Calculated properties

Ag3In [Cm] by PET-MAD-S 1.6 (machine-learned potential) -> mean atomic volume 18.8 A^3/atom; vs measured: Ag3In (Pm-3m): volume = 17.79 Å³/atom (diffraction)
ScZn$_{2}$Se$_{3}$F [P-6m2] by rev-vdW-DF2 -> mean atomic volume 17.9 A^3/atom
HfTaB$_{2}$ [P4/mmm] by MACE-MPA-0 (machine-learned potential) -> mean atomic volume 13.2 A^3/atom
SnZnO2 [P3m1] by r2SCAN -> mean atomic volume 16.2 A^3/atom
FeCo$_{2}$NiB$_{4}$ [Amm2], [001] axis strained uniaxially by +1.2% by PBEsol -> mean atomic volume 7.7 A^3/atom
Cs$_{2}$MnNiI$_{6}$ [P-3m1], [1-100] axis strained uniaxially by -1.2% by PET-OMat-S (machine-learned potential) -> mean atomic volume 40.8 A^3/atom
Nb$_{4}$Fe$_{2}$C [Fd-3m] by PBE -> mean atomic volume 14.5 A^3/atom
ZrGeO4 [R-3m] by rigid-ion Morse (force field) -> mean atomic volume 26.6 A^3/atom; vs measured: ZrGeO4 (I41/a): volume = 10.41 Å³/atom (diffraction)
SiGe [P3m1], biaxially strained by +1.5% in the (0001) plane by GFN1-xTB (tight binding) -> mean atomic volume 23.7 A^3/atom
Al4GaInP6 [C222] by SevenNet-l3i5 (machine-learned potential) -> mean atomic volume 21.7 A^3/atom
LaNdO$_{3}$ [P3m1], biaxially strained by +1% in the (0001) plane by SevenNet-0+D3(BJ) (machine-learned potential) -> mean atomic volume 15.9 A^3/atom
InWO$_{3}$ [Pm-3m], [001] axis strained uniaxially by +0.75% by PET-OMat-S (machine-learned potential) -> mean atomic volume 13.5 A^3/atom